First-principles data

Ge2SbS2I3 (Cmcm), at 1 GPa by rev-vdW-DF2 → cell volume per atom 27.0 Å³/atom
Au4Zn (R-3m), +1.2% biaxial strain in the (0001) plane by DFT (PBE) → cell volume per atom 17.5 Å³/atom
Sb₈Se₃Te (P3m1), biaxial ε_∥ = -3.6%, (0001) plane by DFT (PBEsol) → cell volume per atom 27.1 Å³/atom
W2SiGe (C2/m) by DFT (PBEsol) (remark: doubtful: it relaxed to a cell whose proportions differ from the given one's by over 8%) → cell volume per atom 14.8 Å³/atom
HgMgSeTe (R3m) by rSCAN → cell volume per atom 31.0 Å³/atom
Cd₂SnSe₃ (I4/mmm), biaxial ε_∥ = +2.4%, (100) plane by PET-OMAD-S (machine-learned potential) → cell volume per atom 24.1 Å³/atom
ZnMgO₂ (R-3m) by DFT (PBE) → cell volume per atom 10.1 Å³/atom
YNi4B (P6/mmm), +3.6% biaxial strain in the (10-10) plane by r2SCAN meta-GGA → cell volume per atom 12.7 Å³/atom
Cd₃ZnS₄ (P1) by DFT (PBEsol) → cell volume per atom 23.3 Å³/atom
InFeCo₂ (P4/mmm) by DFT (PBE) → cell volume per atom 13.4 Å³/atom; vs observed: InFeCo2 (Fm-3m): volume 11.67 Å³/atom (diffraction)
InGe (F-43m) by r²SCAN+rVV10 → cell volume per atom 28.6 Å³/atom
silica (P6₄22) by non-SCC DFTB (tight binding) → cell volume per atom 13.0 Å³/atom; vs observed: volume 13.23 Å³/atom (diffraction)
WGeSi₂O₈ (P3m1) by DFT (PBEsol) → cell volume per atom 21.5 Å³/atom
AgNiCu₂ (F-43m), under 10 GPa by DFT (PBE) → cell volume per atom 12.4 Å³/atom
Nb₃TaN₄ (R-3m), under 4.5 GPa by DFT (PBEsol) → cell volume per atom 10.4 Å³/atom
h-boron nitride by r²SCAN+rVV10 → cell volume per atom 8.8 Å³/atom; vs observed: volume 9.04 Å³/atom (diffraction)
zinc metasilicate (Imm2), biaxial ε_∥ = -2.4%, (100) plane by rigid-ion Morse (force field) → cell volume per atom 8.8 Å³/atom; vs observed: unstrained ZnSiO3 (C2/c): volume 11.05 Å³/atom (diffraction)
NaCsCl₂ (Cmcm) by r2SCAN meta-GGA → cell volume per atom 30.8 Å³/atom
AlYBN₃ (P3m1) by DFT (PBE) → cell volume per atom 11.5 Å³/atom
TiHfB₂ (Pmc2₁), -2% uniaxial strain parallel to [100] by DFT (PBEsol) → cell volume per atom 11.4 Å³/atom
BiSrS₂F (P4/nmm) by PBE+D3(BJ) → cell volume per atom 22.6 Å³/atom; vs observed: volume 22.98 Å³/atom (300 K, diffraction)
Pd₂GeSi (Pmc2₁), -1% uniaxial strain parallel to [001] by MACE-MPA-0 (machine-learned potential) → cell volume per atom 15.5 Å³/atom
GaAlIn₂O₆ (Cm), biaxial ε_∥ = +1.6%, (001) plane by DFT (PBEsol) → cell volume per atom 11.7 Å³/atom
GaVS4 (Cmmm), at 10 GPa by SevenNet-l3i5 (machine-learned potential) → cell volume per atom 17.0 Å³/atom
VScC₂ (R-3m), biaxial ε_∥ = +0.75%, (0001) plane by DFT (PBE) → cell volume per atom 10.6 Å³/atom
titanium monoboride (Pnma), biaxial ε_∥ = -1%, (001) plane by DFT (PBEsol) → cell volume per atom 10.2 Å³/atom; vs observed: unstrained TiB (Pnma): volume 10.67 Å³/atom (diffraction)
CaCdC2O6 (R-3) by MACE-MPA-0 (machine-learned potential) → cell volume per atom 12.4 Å³/atom
NaV2O5 (Pmmn) by SevenNet-l3i5 (machine-learned potential) → cell volume per atom 13.4 Å³/atom; vs observed: volume 12.25 Å³/atom (295 K, diffraction)
In2Ga2AlP5 (R3m), at 1 GPa by DFT (PBE) → cell volume per atom 22.8 Å³/atom
Ba2PbHfO6 (P4/mmm) by r2SCAN meta-GGA → cell volume per atom 15.1 Å³/atom
LuLaO₂S (P3m1), biaxial ε_∥ = +0.75%, (0001) plane by DFT (PBE) → cell volume per atom 22.1 Å³/atom
MoTi (R-3m), under 3 GPa by AM05 → cell volume per atom 15.4 Å³/atom